Computed values

crystal & space group & observed & theory & remark & result \\
\hline
Hf2GeO6 & P2/c & - & r2SCAN & - & E_form -3.11 eV per atom \\
tetragonal SrF₂ & P4/nmm & - & r2SCAN & - & net spin moment 0.00 Bohr magnetons per atom \\
Ag2O2(CO3) & Imm2 & - & r2SCAN & - & D_calc 4.00 g/cm³; energy above the lowest-energy combination of other phases 209 meV per atom; cohesive energy 3.88 eV per atom \\
monoclinic FeMoO(PO₄) & C2/c & - & r2SCAN+U & - & maximum altermagnetic spin splitting 0.65 eV; average altermagnetic (AM) splitting of opposite-spin bands 0.133 eV \\
LiTlAlF5 & Pc & - & r2SCAN & - & D_calc 5.18 g/cm³; energy above the lowest-energy combination of other phases 49 meV per atom; cohesive energy 4.65 eV per atom \\
rhombohedral CsNbCl₆ & R-3 & - & r2SCAN+rVV10 & - & E_form -1.85 eV per atom \\
Al2S3 & P3m1 & - & r2SCAN & - & atomic volume 20.1 Å³/atom \\
tetragonal TlAgF₆ & P4/mnc & - & r2SCAN & - & E_form -1.56 eV per atom \\
tetragonal Ba₂YTi₃O₈ & P4/mmm & - & r2SCAN & the magnetic order is undecided & largest atomic magnetic moment 0.19 Bohr magnetons; magnetic polarization J 0.01 T; absolute value of the spin polarization at E_F 1 %; energy by which FM order is favored over the best competing order 1 meV per magnetic atom \\
Mn2GeO4 & Pbam & - & r2SCAN+U+rVV10 & - & E_form -2.00 eV per atom \\
LiCuMnSe2 & I-4 & - & r2SCAN & - & maximum altermagnetic spin splitting 0.36 eV; average altermagnetic (AM) splitting of opposite-spin bands 0.085 eV; E(lowest non-altermagnetic order) − E(lowest altermagnetic order) 3.1 meV per magnetic atom \\
orthorhombic CsVOF₃ & Pbam & volume = 17.16 Å³/atom (150 K, diffraction) & r2SCAN+U & - & atomic volume 17.2 Å³/atom \\
tetragonal LiYTiO₄ & P4/nmm & - & r2SCAN & - & net spin moment 0.00 Bohr magnetons per atom \\
monoclinic KSbB₂O₆ & Cc & volume = 12.15 Å³/atom (293 K, diffraction) & HSE06 & - & atomic volume 12.5 Å³/atom \\
orthorhombic LiAsO₃ & Fddd & - & r2SCANh & - & E_form -1.67 eV per atom \\
rhombohedral MnPdF₆ & R-3 & - & r2SCAN+U & - & atomic volume 12.4 Å³/atom \\